Computed values

Task: estimate the DFT (PBEsol) result for BiPtRhLi (F-43m, no. 216) (at 6 GPa) (remark: doubtful: the average over energy may be far from the value at the Fermi level itself, and can even change the other way).
Answer: DOS near E$_{F}$ (about ±0.2 eV) 0.877 states/eV per atom

Q: What does DFT (PBE) give for FePbO$_{2}$ (P4/mmm, no. 123)?
A: The DOS near E$_{F}$ (about ±0.2 eV) is 0.580 states/eV per atom, the ⟨v$_{F}$⟩ is 2.987 10⁵ m/s, the spin polarisation in the vicinity of the Fermi level is -73.46 % and the highest spin moment of any atom is 2.898 μB.

Task: estimate the RPBE result for ScNi2 (Fd-3m).
Answer: DOS near E$_{F}$ (about ±0.2 eV) 0.810 states/eV per atom

Q: What does DFT (r2SCAN) give for Al$_{3}$Cu$_{2}$Ni (P4/mmm, no. 123)?
A: The DOS near E$_{F}$ (about ±0.2 eV) is 0.204 states/eV per atom.

Task: estimate the DFT (PBE) result for Al$_{2}$Mg (P-3m1, no. 164).
Answer: DOS near E$_{F}$ (about ±0.2 eV) 0.361 states/eV per atom and ⟨v$_{F}$⟩ 11.58 10⁵ m/s

Q: What does DFT-LDA give for L12 Cu$_{3}$Pd (Pm-3m, no. 221)?
A: The DOS near E$_{F}$ (about ±0.2 eV) is 0.368 states/eV per atom and the ⟨v$_{F}$⟩ is 7.058 10⁵ m/s.

Task: estimate the DFT (PBEsol) result for NiFeB$_{2}$ (I-4m2, no. 119) (-3.6% biaxial strain in the (001) plane).
Answer: DOS near E$_{F}$ (about ±0.2 eV) 0.584 states/eV per atom, spin polarisation in the vicinity of the Fermi level -21.72 % and highest spin moment of any atom 1.221 μB

Task: estimate the LAK result for cadmium tin phosphide (CdSnP$_{2}$) (R3m, no. 160) (-2.4% uniaxial strain along [1-100]).
Answer: DOS near E$_{F}$ (about ±0.2 eV) 0.052 states/eV per atom

Q: What does DFT (PBE) give for Co (Fm-3m)?
A: The DOS near E$_{F}$ (about ±0.2 eV) is 1.180 states/eV per atom, the ⟨v$_{F}$⟩ is 3.724 10⁵ m/s, the spin polarisation in the vicinity of the Fermi level is -73.56 % and the highest spin moment of any atom is 1.734 μB.
Measurements on Co (cubic close-packed (fcc), nanocrystalline, Fm-3m) find an ordered moment of 1.8 μB (film, 21.6 nm, for Co, 300 K, SQUID magnetometry).

Task: estimate the DFT (PBE) result for TaWS2Se2 (P3m1) (+2.4% biaxial strain in the (0001) plane, other dimensions held).
Answer: DOS near E$_{F}$ (about ±0.2 eV) 0.426 states/eV per atom

Task: estimate the DFT (PBEsol) result for CsCl-type cobalt aluminide (on the lattice of CoFe).
Answer: DOS near E$_{F}$ (about ±0.2 eV) 0.382 states/eV per atom and highest spin moment of any atom 0.000 μB

Q: What does DFT-LDA give for Ta6AgAl (Pm-3) (+1.5% biaxial strain in the (001) plane, other dimensions held)?
A: The DOS near E$_{F}$ (about ±0.2 eV) is 1.425 states/eV per atom, the strain energy E$_{s}$ is 10.74 meV atom⁻¹ and the avg. in-plane stress (+ = tension) is 6.771 GPa.